Simulation summary

- tetragonal Ag12Zn3Ga (P4/mmm), neutral V_Ag (site 4 of 5), vs. pure elements, 32 atoms/cell: hybrid DFT (HSE06) (remark: doubtful: it includes the strain energy of another functional's geometry) formation energy 0.59 eV
- triclinic Ti2MoAl2 (P-1): DFT (r2SCAN) lattice constant a 2.834 Å, lattice constant b 4.429 Å, lattice constant c 6.827 Å, density 5.133 g/cm³, mean distance to the nearest neighbour 2.632 Å, mean distance from Ti to its 14 nearest neighbours 2.928 Å
- monoclinic ordered Mg0.5Cd0.5Se(010) slab (Cm), 8.5 Å thin film: hybrid DFT (HSE06) calculated band gap 2.94 eV
- monoclinic scandium niobate (ScNbO4) (C2/c), (010)-oriented surface, 10.5 Å thin film: DFT (r2SCAN) (remark: doubtful: the cells may differ in a second way, such as a distortion that only some of them made, so their differences needn't come from the stated change) ionization energy 6.94 eV
- monoclinic HfZrVS6 (Cm), 2D sheet, 1-layer: HSEsol calculated band gap 0.91 eV
- triclinic ordered PbSe0.125S0.125Te0.75 (P-1): DFT (r2SCAN) volume 33.0 Å³ per atom
- orthorhombic Ti2WPd3Ge3 (Amm2), neutral V_Pd (site 1 of 2), 36-atom simulation cell: HISS density of states within about 0.4 eV of the Fermi level 0.437 states/eV per atom
- MgZr4Se8 (C2/m), S substituting for Se (site 1 of 3), 1 in 16: DFT (PBEsol) substitution energy -0.38 eV
- rhombohedral ordered W0.5Mo0.5S1.5Te0.5 (R3m), neutral S_Mo, 24-atom simulation cell: r2SCAN+rVV10 calculated gap between filled and empty levels 0.000 eV
- hexagonal YRh6Si4 (P-6m2), neutral V_Rh (4-fold site), vs. pure elements, 33 atoms/cell: DFT (r2SCAN) formation energy 2.08 eV
- trigonal RuIr(10-10) slab (P-3m1), 7.0 Å thin film: r2SCAN+rVV10 calculated band gap 0.00 eV
- orthorhombic CrMoPt2Ni12 (Cmmm): hybrid DFT (HSE06) magnetic moment 0.77 μB per atom
- monoclinic BaScAuTe3 (P21/m): PET-OMAD-S (machine-learned potential) formation energy -1.12 eV per atom
- V5Cr (P63/mmc), neutral V vacancy (12-fold site), 36-atom cell, V-rich: DFT (r2SCAN) formation energy 2.44 eV
- monoclinic Sr2FeAs2O6 (C2/m), neutral V_Sr, vs. pure elements, 33 atoms/cell: hybrid DFT (HSE06) (remark: doubtful: it includes the strain energy of another functional's geometry) formation energy 4.42 eV
- orthorhombic LaFe2C2 (Fddd): DFT (r2SCAN) volume 11.9 Å³ per atom
- orthorhombic ordered Sn4As3Se0.5S0.5 (Immm): optPBE-vdW density of states within about 0.4 eV of the Fermi level 0.442 states/eV per atom
- 4H-tin(IV) sulfide, Mn_Sn, substitution level 1/18: hybrid DFT (HSE06) calculated widest gap near the Fermi level 1.608 eV, calculated gap between filled and empty levels 1.608 eV, net spin moment of the cell 3 μB, largest spin moment on one atom 3.543 μB; vs experimental value: undoped SnS2 (4-layer polytype, P63mc): band gap = 2.22 eV (optical absorption)
- LiBeN (P21/c), (001) surface, 11.8 Å film: r2SCAN+D3(BJ)-ATM surface energy 2.90 J/m²
- TiMo3 (Immm), (010) surface, 8.8 Å film: DFT (PBEsol) work function 4.58 eV
- BaAgNiF6 (C2): PET-OMat-S+D3(BJ) (machine-learned potential) volume 16.9 Å³ per atom
- orthorhombic Cd6HgSe3Te4 (Imm2), S_Te (site 1 of 4), substitution level 1/8: r2SCAN+D3(BJ)-ATM (remark: doubtful: it includes the strain energy of another functional's geometry) substitution energy -0.58 eV
- orthorhombic TiNb3B4 (Pmm2), S_B (site 4 of 4), substitution level 1/16: DFT (PBEsol) substitution energy 0.21 eV
- trigonal Y3AuZn2 (P-3m1), Ni_Au, substitution level 1/6: DFT (PBEsol) substitution energy 1.06 eV